When Cd1 Ga2 Ge1 O8 Zn2 [Cm] (-1% uniaxial strain along [010]) is calculated with PET-MAD-S 1.6 (machine-learned potential), the volume per atom is 11 Å³/atom.
When NiAgCu4 [R-3m] is calculated with PBEsol, the volume per atom is 14 Å³/atom.
We ran PET-OMat-S (machine-learned potential) on O8 Ti3 Zr1 [C222] (-1.5% uniaxial strain along [001]) and found that its volume per atom is 12 Å³/atom.
We ran PET-OMat-S (machine-learned potential) on Al8 C3 Si3 [Cm] (+1% biaxial strain in the (001) plane) and found that its volume per atom is 16 Å³/atom.
We ran PBEsol on N2 Nb1 V1 [Cm] and found that its volume per atom is 10 Å³/atom.
When anti-CdCl2-type Cs2O [R-3m] (+1% biaxial strain in the (0001) plane) is calculated with PBEsol, the volume per atom is 34 Å³/atom. Experimentally, unstrained Cs2O (R-3m) has a volume of 33.10 Å³/atom (diffraction).
When HgZrNSb [P3m1] is calculated with PBE, the volume per atom is 27 Å³/atom.
When fluorite-type SiO₂ [Fm3̄m] is calculated with r2SCAN, the volume per atom is 8 Å³/atom. Experimentally, SiO2 (P3221) has a volume of 12.58 Å³/atom (298 K, diffraction).
When Nb2CN [Imma] (-0.5% uniaxial strain along [100]) is calculated with PET-OMat-S (machine-learned potential), the volume per atom is 11 Å³/atom.
When Al4 As3 P1 [Amm2] is calculated with MACE-MPA-0 (machine-learned potential), the volume per atom is 23 Å³/atom.
When As3 Cs5 Sr2 [I4/mmm] (+1.5% biaxial strain in the (100) plane) is calculated with PBE, the volume per atom is 44 Å³/atom.
When Mg3 S3 Se1 Zn1 [Pm] is calculated with PBEsol, the volume per atom is 23 Å³/atom.